Computed values

| crystal | symmetry | system | theory | remark | total (electronic + ionic) dielectric constant | lab value |
|---|---|---|---|---|---|---|
| BaSe2 (barium diselenide) | I4/mmm | - | PBEsol | doubtful | 13.5 | - |
| ordered SrTe0.75Se0.25 | Pm-3m | - | PBEsol | - | 13.4 | - |
| YLuSe2F2 | R-3m | - | PBE | - | 16.8 | - |
| Al2PAs | P3m1 | +1.5% uniaxial strain along [11-20], other dimensions held | LDA | - | 11.1 | - |
| C | Fd-3m | at 6 GPa | PBEsol | - | 5.8 | C (diamond, Fd-3m) at ambient pressure: static permittivity 5.58 |
| ideal beta-cristobalite germanium dioxide | Fd-3m | - | LDA | - | 5.6 | GeO2 (P42/mnm): static permittivity 14.5 (single crystal, in the basal plane, infrared reflectance) |
| zinc-blende gallium nitride | F-43m | -2.4% biaxial strain parallel to (001) | PBEsol | - | 10.2 | unstrained GaN (zincblende, F-43m): static permittivity 9.4 (300 K) |
| Zn2MgCdSe4 | P-42m | +0.8% biaxial strain parallel to (110) | PBE | doubtful | 10.2 | - |
| calcite-type GaBO3 | R-3c | - | PBEsol | - | 10.6 | - |
| AgKGeF6 | F-43m | fixed KAgSiF6 cell | PBE | - | 6.3 | - |
| BaTiO3 | Amm2 | +1.5% uniaxial strain along [010] | PBEsol | - | 129.5 | unstrained BaTiO3 (orthorhombic, Amm2): static permittivity 800 (213 to 268 K, approximate, below 1e8 Hz) |
| TiZn2GeO6 | R3 | - | PBE | - | 22.6 | - |
| PbFCl-type zirconium oxysulfide | - | -1% [110] uniaxial strain | PBEsol | doubtful | 21.2 | - |
| ordered In0.5Al0.5N | P3m1 | - | PBE | doubtful | 11.3 | - |
| SnHfSr2O6 | P4/mbm | - | PBE | - | 26.5 | - |
| Cs2SiF6 (cesium hexafluorosilicate) | Fm-3m | - | PBE | - | 5.7 | - |
| CaSr2O3 | P-3m1 | -1.2% biaxial strain parallel to (0001) | PBE | - | 18.3 | - |
| cubic aluminum phosphide | - | +1.5% biaxial strain parallel to (001) | PBE | - | 10.4 | unstrained AlP (F-43m): static permittivity 9.8 (300 K) |
| ordered Al1.5Ga0.5S3 | R3 | +1.5% [0001] uniaxial strain | PBE | - | 19.2 | - |
| Li4NH (lithium nitride hydride) | I41/a | +2% biaxial strain parallel to (100) | PBEsol | - | 11.8 | - |
| orthorhombic lithium magnesium nitride | - | -1.5% biaxial strain parallel to (100) | PBEsol | - | 11.1 | - |
| AlBN2 | P3m1 | at 8 GPa | AM05 | - | 9.8 | - |
| gamma-silicon nitride | Fd-3m | +1% biaxial strain parallel to (001) | PBE | - | 13.1 | unstrained Si3N4 (phase not stated): static permittivity 7.4 |
| 1T-HfS2 | P-3m1 | -2% uniaxial strain along [1-100] | PBE+D3(BJ) | - | 31.1 | unstrained HfS2 (CdI2 type, P-3m1): static permittivity 23.1 (in the basal plane, 298 K, from oscillator fit to reflectance, infrared reflectance) |
| CuNa3Br4 | P-43m | - | r2SCAN | - | 4.3 | - |
| LaLuO3 (lanthanum lutetium oxide) | P3m1 | +1% [0001] uniaxial strain | PBEsol | - | 21.5 | unstrained LaLuO3 (perovskite, Pnma): static permittivity 22 (single crystal) |
| ordered Cd0.5Zn0.5S | P-4m2 | uniaxially strained by +2% along [110], zero transverse strain | LDA | doubtful | 9.6 | - |
| CsCl-type NaBr | Pm-3m | - | PBE | - | 28.9 | NaBr (Fm-3m): static permittivity 6.44 (298 K, at 1.6 kHz) |
| LiH2N | P42/ncm | - | PBE+D3(BJ) | - | 6.4 | - |
| ScBiSeTe2 | R3m | - | PBE+D3(BJ) | doubtful | 39.8 | - |
| GaAlAs2 | P3m1 | - | PBEsol | doubtful | 13.5 | - |
| Ge3N4 (germanium nitride) | P31c | -0.5% biaxial strain parallel to (0001) | LDA | - | 9.6 | Ge3N4 (amorphous): static permittivity 8 (CVD film) |